Formula & Symmetry & measured & Method & Remark & Result \\
\hline
Ba$_3$InN & P4/mbm & - & r2SCAN & - & max. atomic moment 0.62 Bohr magnetons; magnetization 0.00 T; unsigned degree of spin polarisation at E$_F$ 0.00 %; lowest energy among non-FM spin configurations, referenced to FM -26 meV per magnetic atom \\
Mn$_5$Fe$_2$ & C2/c & - & r2SCAN & - & max. atomic moment 3.58 Bohr magnetons; magnetization 0.00 T; unsigned degree of spin polarisation at E$_F$ 0.00 % \\
NiCo$_3$O$_6$ & P2/m & - & r2SCAN & - & max. atomic moment 1.35 Bohr magnetons; magnetization 0.13 T; unsigned degree of spin polarisation at E$_F$ 100 %; lowest energy among non-FM spin configurations, referenced to FM -13 meV per magnetic atom \\
CdMn$_2$SnO$_6$ & R3 & - & r2SCAN & - & max. atomic moment 3.94 Bohr magnetons; magnetization 0.82 T; lowest energy among non-FM spin configurations, referenced to FM 30 meV per magnetic atom \\
Fe$_6$CoAl & R$\bar{3}$m & - & r2SCAN & - & max. atomic moment 2.83 Bohr magnetons; magnetization 2.11 T; unsigned degree of spin polarisation at E$_F$ 34 %; lowest energy among non-FM spin configurations, referenced to FM 163 meV per magnetic atom \\
Fe$_3$V(PO$_4$)$_4$ & Pm & - & r2SCAN+U & - & max. atomic moment 3.97 Bohr magnetons; magnetization 0.00 T; lowest energy among non-FM spin configurations, referenced to FM -46 meV per magnetic atom \\
Bi$_4$Zn$_3$Ni$_3$O$_{16}$ & P2$_1$/c & - & r2SCAN+U & the magnetic order is undecided & max. atomic moment 1.66 Bohr magnetons; magnetization 0.07 T; unsigned degree of spin polarisation at E$_F$ 87 %; lowest energy among non-FM spin configurations, referenced to FM -20 meV per magnetic atom \\
NaMn2(PO4)(P2O7) & C2/c & - & r2SCAN & - & max. atomic moment 3.24 Bohr magnetons; magnetization 0.00 T; lowest energy among non-FM spin configurations, referenced to FM -3 meV per magnetic atom \\
ZnCrP$_2$O$_7$ & P$\bar{1}$ & - & r2SCAN+U & the magnetic order is undecided & max. atomic moment 3.10 Bohr magnetons; magnetization 0.38 T; lowest energy among non-FM spin configurations, referenced to FM -1 meV per magnetic atom \\
NaCrP$_2$S$_6$ & P2$_1$/c & - & r2SCAN & - & max. atomic moment 2.70 Bohr magnetons; magnetization 0.00 T; lowest energy among non-FM spin configurations, referenced to FM -20 meV per magnetic atom \\
NiGaW$_2$O$_8$ & Pc & - & r2SCAN+U & - & max. atomic moment 1.68 Bohr magnetons; magnetization 0.00 T; lowest energy among non-FM spin configurations, referenced to FM -22 meV per magnetic atom \\
NpIrSn & Amm2 & - & r2SCAN & - & max. atomic moment 3.61 Bohr magnetons; magnetization 0.00 T; unsigned degree of spin polarisation at E$_F$ 0.00 %; lowest energy among non-FM spin configurations, referenced to FM -13 meV per magnetic atom \\
InCr3Re2Se8 & R-3m & - & r2SCAN & - & max. atomic moment 3.35 Bohr magnetons; magnetization 0.00 T; lowest energy among non-FM spin configurations, referenced to FM -38 meV per magnetic atom \\
LaIrO$_4$ & P2$_1$/c & - & r2SCAN & the magnetic order is undecided & max. atomic moment 0.80 Bohr magnetons; magnetization 0.00 T; unsigned degree of spin polarisation at E$_F$ 0.00 %; lowest energy among non-FM spin configurations, referenced to FM -1 meV per magnetic atom \\
double perovskite strontium copper tellurate & - & ordered moment 0.69 μB (tetragonal double perovskite, powder, for Cu, 1.5 K, neutron diffraction) & r2SCAN & the magnetic order is undecided & max. atomic moment 0.69 Bohr magnetons; magnetization 0.09 T; lowest energy among non-FM spin configurations, referenced to FM 0.0 meV per magnetic atom \\
Ti3SnO & Pm-3m & - & r2SCAN & - & max. atomic moment 0.64 Bohr magnetons; magnetization 0.52 T; unsigned degree of spin polarisation at E$_F$ 9 %; lowest energy among non-FM spin configurations, referenced to FM 10 meV per magnetic atom \\
Ho3Ga4 & Immm & - & r2SCAN+rVV10 & 4f moments left out; the magnetic order is undecided & max. atomic moment 0.11 Bohr magnetons; magnetization 0.05 T; unsigned degree of spin polarisation at E$_F$ 28 % \\
V$_2$AlN & P6$_3$/mmc & - & r2SCAN & - & max. atomic moment 0.72 Bohr magnetons; magnetization 0.00 T; unsigned degree of spin polarisation at E$_F$ 0.00 %; lowest energy among non-FM spin configurations, referenced to FM -15 meV per magnetic atom \\
pyrochlore Lu$_2$V$_2$O$_7$ & - & ordered moment 0.95 μB (powder, for V, 5 K, SQUID saturation moment per V), net moment 0.176 μB/atom (at 5 K, by magnetisation measurements, on a polycrystal) & r2SCAN+U & - & max. atomic moment 0.84 Bohr magnetons; magnetization 0.19 T; lowest energy among non-FM spin configurations, referenced to FM 6 meV per magnetic atom \\
Nd$_2$CoS & R$\bar{3}$m & - & r2SCAN & 4f moments left out & max. atomic moment 1.35 Bohr magnetons; magnetization 0.00 T; unsigned degree of spin polarisation at E$_F$ 0.00 %; lowest energy among non-FM spin configurations, referenced to FM -82 meV per magnetic atom \\
Mo4O11 & Pnma & - & HSE06 & - & max. atomic moment 0.15 Bohr magnetons; magnetization 0.02 T \\
Ni2MnIrO8 & Cmmm & - & r2SCAN & - & max. atomic moment 2.51 Bohr magnetons; magnetization 0.41 T; unsigned degree of spin polarisation at E$_F$ 44 %; lowest energy among non-FM spin configurations, referenced to FM 6 meV per magnetic atom \\
TiVInC & P$\bar{3}$m1 & - & r2SCAN & the magnetic order is undecided & max. atomic moment 0.25 Bohr magnetons; magnetization 0.06 T; unsigned degree of spin polarisation at E$_F$ 28 %; lowest energy among non-FM spin configurations, referenced to FM 0.0 meV per magnetic atom \\
MnCoP & Pnma & - & r2SCAN & - & max. atomic moment 3.14 Bohr magnetons; unsigned degree of spin polarisation at E$_F$ 48 %; lowest energy among non-FM spin configurations, referenced to FM 50 meV per magnetic atom \\
Co$_3$B & Pnma & ordered moment 1.116 μB (for Co, saturation magnetization), saturation moment per atom 0.84 μB (Fe3C type, bulk magnetic measurements) & r2SCAN & - & max. atomic moment 1.52 Bohr magnetons; magnetization 1.34 T; unsigned degree of spin polarisation at E$_F$ 62 % \\
orthorhombic Ba2YMn3O7 & #47 & - & r2SCAN & the magnetic order is undecided & max. atomic moment 3.62 Bohr magnetons; magnetization 0.22 T; unsigned degree of spin polarisation at E$_F$ 11 %; lowest energy among non-FM spin configurations, referenced to FM -43 meV per magnetic atom \\
K$_2$GdCl$_5$ & Pnma & - & r2SCAN+rVV10 & the magnetic order is undecided & max. atomic moment 6.96 Bohr magnetons; magnetization 0.39 T; lowest energy among non-FM spin configurations, referenced to FM 0.0 meV per magnetic atom \\
Sc3Co2Ge3 & Cmcm & - & r2SCAN & - & max. atomic moment 1.07 Bohr magnetons; magnetization 0.00 T; unsigned degree of spin polarisation at E$_F$ 0.00 %; lowest energy among non-FM spin configurations, referenced to FM -7 meV per magnetic atom \\
MnNi4Al3 & Im-3m & - & r2SCAN & - & max. atomic moment 3.63 Bohr magnetons; magnetization 0.00 T; unsigned degree of spin polarisation at E$_F$ 0.00 %; lowest energy among non-FM spin configurations, referenced to FM -17 meV per magnetic atom \\
Fe$_7$Ga & P4/mmm & - & r2SCAN+rVV10 & - & max. atomic moment 2.79 Bohr magnetons; magnetization 2.21 T; unsigned degree of spin polarisation at E$_F$ 37 %; lowest energy among non-FM spin configurations, referenced to FM 87 meV per magnetic atom \\
Gd$_2$Ni$_2$O$_5$ & C2/c & - & r2SCAN & - & max. atomic moment 6.85 Bohr magnetons; magnetization 0.00 T; lowest energy among non-FM spin configurations, referenced to FM -11 meV per magnetic atom \\
NiTiF6 & R-3 & - & r2SCAN & - & max. atomic moment 1.73 Bohr magnetons; magnetization 0.00 T; lowest energy among non-FM spin configurations, referenced to FM -4 meV per magnetic atom \\